Within DFT (PBEsol), RbHg2ScTe4 (I222) (shear strain of +0.75% between the [010] and [100] directions) is found to have a calculated E_g (direct) of 1.550 eV.
Within DFT (PBEsol), BiO2 (C2/c) ((100)-plane biaxial strain: -1.5%) is found to have a calculated E_g (direct) of 1.247 eV. Experiment gives unstrained BiO2 (monoclinic, C2/c) an optical gap of 2.0 eV (powder, UV-Vis diffuse reflectance).
Ba2BiTaO6 (C2/m) (-0.75% uniaxial strain along [001]) was studied in DFT-LDA, where its calculated E_g (direct) equals 2.419 eV. Measurements on Ba2BiTaO6 (R-3) find a band gap of 3.2 eV (film, 40 nm, optical absorption).
MgGa2Se4 (P-42m) was studied in r2SCAN meta-GGA, where its calculated E_g (direct) equals 1.750 eV. In the lab, MgGa2Se4 (defect chalcopyrite-like, tetragonal, I-4) shows a band gap of 2.96 eV (powder, 300 K, UV-Vis-NIR diffuse reflectance).
Within mBJ, C40 CrSi2 (under uniaxial strain of +2% in the [11-20] direction) is found to have a calculated E_g (direct) of 0.679 eV. Experiment gives unstrained CrSi2 (P6222) a smallest direct gap of 0.67 eV (optical absorption).
Within GW (G₀W₀@HSE06), Mg3SnSi2O8 (C2/m) ((100)-plane biaxial strain: +2%) is found to have a calculated E_g (direct) of 4.715 eV.
Within r2SCAN meta-GGA, Zn3Pb4S3Se4 (R3m) (remark: doubtful: the gap is so narrow that the bands may be crossed or inverted) is found to have a calculated E_g (direct) of 0.768 eV.
Within GW (G₀W₀@HSE06), CsHgAlCl6 (P312) is found to have a calculated E_g (direct) of 5.724 eV.